Calculated properties

Compound	Space group	Case	Method	Remark	Calculated minimum direct band gap [eV]	lab value
BiSnSbTe₄	C2/m, #12	-	HSE06@PBE	doubtful: the step to a band edge, which was taken from another method's bands, may not hold here	0.355	-
CdTe	-	(110) film, about 14 Å thick, with Se for the outermost Te	GGA-PBEsol	-	0.992	-
ordered Hg₀.₅Zn₀.₅S	P6₃mc, #186	-	HSE	-	1.427	-
ordered In₀.₅Ga₀.₅N	P3m1, #156	(112̄0)-oriented surface, film 8.4 angstroms in thickness	HSE06@PBE	-	1.697	In0.5Ga0.5N (alloy, wurtzite, P63mc): band gap 1.75 eV (film, 295 K, optical absorption)
ilmenite-type MgSnO3	R-3	-	HSE06@PBE	-	4.328	-
NaCl-type BaSe	-	(110)-oriented surface, film 9.4 angstroms in thickness	HSE06@PBE	-	2.888	bulk BaSe (NaCl type, Fm-3m): smallest direct gap 3.66 eV (single crystal, 2 K, direct gap at X point)
wurtzite SiC	-	(101̄0)-oriented surface, 8.0 Å thick hydrogen-passivated film	HSE	-	4.256	bulk SiC (cubic, F-43m): smallest direct gap 6.0 eV (300 K)
R8 Si	R3̄, #148	-	HSEsol	doubtful: the gap is so narrow that the bands may be crossed or inverted	1.478	Si (phase not stated): smallest direct gap 3.4 eV (4.2 K, at the Γ point)
TaNbO5	P21/m	-	GGA-PBEsol	-	2.766	-
Sc3AlN4	R-3m	(11-20) surface, 4.6 Å film	HSE	-	0.992	-
ordered InP₀.₈As₀.₂	I4̄m2, #119	(100)-oriented surface, film 4.2 angstroms in thickness	GGA-PBE	-	1.684	-
GaAl3S6	Cm	(010) surface, 5.4 Å film	GGA-PBEsol	-	1.726	-
ordered Mg₀.₅Zn₀.₅O	Pmc2₁, #26	-	r2SCAN+rVV10	-	2.625	Mg0.5Zn0.5O (alloy, P63mc): band gap 4.5 eV (film)
Zn5S2Te3	R3m	(11-20) surface, 8.2 Å film	PBE0	-	3.489	-
ordered In₀.₅Ga₀.₅Se	P3̄m1, #164	sheet, 1-layer slab	rev-vdW-DF2	-	1.523	-
MgSiO3	R3c	(11-20) surface, 4.8 Å film	PBEsol+D3(BJ)	-	3.397	bulk MgSiO3 (enstatite, Pbca): band gap 8.8 eV (300 K, normal-incidence specular reflectance)
galena (PbS)	-	(001)-oriented surface, film 8.8 angstroms in thickness	GGA-PBE	-	0.994	bulk PbS (rocksalt, Fm-3m): smallest direct gap 0.41 eV (300 K, direct)
ordered GeS₀.₅Se₀.₅	P2₁/m, #11	-	PW91	-	1.081	GeS0.5Se0.5 (alloy, Pnma): smallest direct gap 1.38 eV (polarised absorption and photoreflectance)
tantalum oxide (Ta₂O₅)	Cmmm, #65	(010)-oriented surface, film 6.5 angstroms in thickness	HSE03	-	4.225	bulk Ta2O5 (Amm2): band gap 4.0 eV (powder, diffuse reflectance)
ordered Sb₂Se₁.₅Te₁.₅	C2/m, #12	(010)-oriented surface, film 4.2 angstroms in thickness	DFT-LDA	-	1.331	-
wurtzite AlAs	-	(101̄0)-oriented surface, film 14.0 angstroms in thickness	HSE06@PBE	-	2.306	bulk AlAs (cubic, F-43m): smallest direct gap 2.95 eV
ordered SnS₁.₇₅Se₀.₂₅	Pm, #6	-	HSE	-	2.108	-
In4TeSe2S	Cm	sheet, 2 layers	HSE06@PBE	-	1.669	-
beta-NaBH₄	P4₂/nmc, #137	(001)-oriented surface, film 11.6 angstroms in thickness	PBEsol+D3(BJ)	-	5.745	-